Simulation summary

Fe₆GaGe [No. 123]
functional: GGA-PBEsol
remark: without LO-TO splitting
highest-frequency Γ mode without LO–TO splitting: 296 1/cm

AgRbSe [No. 194]
functional: GGA-PBEsol
remark: without LO-TO splitting
highest-frequency Γ mode without LO–TO splitting: 154 1/cm

LiI [P-3m1], +0.5% uniaxial strain along [1-100]
functional: rVV10
remark: without LO-TO splitting
highest-frequency Γ mode without LO–TO splitting: 289 1/cm
lab value: LiI (Fm-3m): highest zone-centre phonon = 144 cm⁻¹ (film, far-infrared transmission)

GaInTe₂ [No. 156], -1.2% biaxial strain in the (0001) plane
functional: PET-OMat-S+D3(BJ) (machine-learned potential)
remark: without LO-TO splitting
highest-frequency Γ mode without LO–TO splitting: 243 1/cm

CaF₄Pb [No. 141]
functional: GGA-PBEsol
remark: without LO-TO splitting
highest-frequency Γ mode without LO–TO splitting: 356 1/cm

NbSSe₃Ti [No. 156]
functional: GFN1-xTB (tight binding)
remark: doubtful: it relaxed to a cell whose proportions differ from the given one's by over 8%; without LO-TO splitting
highest-frequency Γ mode without LO–TO splitting: 319 1/cm

B₃Ga₂P₅ [No. 44]
functional: PET-OMAD-S (machine-learned potential)
remark: without LO-TO splitting
highest-frequency Γ mode without LO–TO splitting: 728 1/cm

Hf2GaSb3 [P-4m2], at 3 GPa
functional: GGA-PBEsol
remark: without LO-TO splitting
highest-frequency Γ mode without LO–TO splitting: 213 1/cm

RbPbIrH6 [P3m1]
functional: r²SCAN
remark: without LO-TO splitting
highest-frequency Γ mode without LO–TO splitting: 2064 1/cm

Ag₅Sr [No. 216]
functional: HSE
remark: without LO-TO splitting
highest-frequency Γ mode without LO–TO splitting: 200 1/cm

InMnSn [P4/nmm]
functional: r²SCAN
remark: without LO-TO splitting
highest-frequency Γ mode without LO–TO splitting: 187 1/cm

Ca₂La₄Pd₃Pt₃ [No. 139]
functional: GGA-PBEsol
remark: without LO-TO splitting
highest-frequency Γ mode without LO–TO splitting: 204 1/cm

CdS₈Zn₇ [No. 156]
functional: r²SCAN
remark: without LO-TO splitting
highest-frequency Γ mode without LO–TO splitting: 348 1/cm

AsO₆SbSn [No. 149]
functional: r²SCAN
remark: without LO-TO splitting
highest-frequency Γ mode without LO–TO splitting: 682 1/cm

Cl₆LiRu [No. 148]
functional: SevenNet-l3i5 (machine-learned potential)
remark: not the ground state; without LO-TO splitting
highest-frequency Γ mode without LO–TO splitting: 314 1/cm

K6O2S [P-31m], at 6 GPa
functional: LDA
remark: without LO-TO splitting
highest-frequency Γ mode without LO–TO splitting: 366 1/cm

AgLa₄LiMg₆ [No. 42]
functional: GGA-PBEsol
remark: without LO-TO splitting
highest-frequency Γ mode without LO–TO splitting: 312 1/cm

PdPtTi₆ [No. 200]
functional: PET-OMAD-S (machine-learned potential)
remark: without LO-TO splitting
highest-frequency Γ mode without LO–TO splitting: 293 1/cm

BiLuO₄ [No. 15]
functional: SevenNet-l3i5 (machine-learned potential)
remark: without LO-TO splitting
highest-frequency Γ mode without LO–TO splitting: 604 1/cm

Cd5Se3Te2 [R3m], +1.5% uniaxial strain along [0001]
functional: r²SCAN
remark: without LO-TO splitting
highest-frequency Γ mode without LO–TO splitting: 192 1/cm

ZrAuCl6 [P-1], -1% biaxial strain in the (010) plane
functional: r2SCAN+D3(BJ)
remark: without LO-TO splitting
highest-frequency Γ mode without LO–TO splitting: 347 1/cm

Ge₂Ni₂PdRh [No. 99]
functional: MACE-MPA-0 (machine-learned potential)
remark: without LO-TO splitting
highest-frequency Γ mode without LO–TO splitting: 269 1/cm

HgGe2ZnTe4 [C2/m]
functional: GGA-PBEsol
remark: without LO-TO splitting
highest-frequency Γ mode without LO–TO splitting: 158 1/cm

Br₂NbSe₂ [No. 12]
functional: PET-OMAD-S+D3(BJ) (machine-learned potential)
remark: doubtful: it relaxed to a cell whose proportions differ from the given one's by over 8%; without LO-TO splitting
highest-frequency Γ mode without LO–TO splitting: 333 1/cm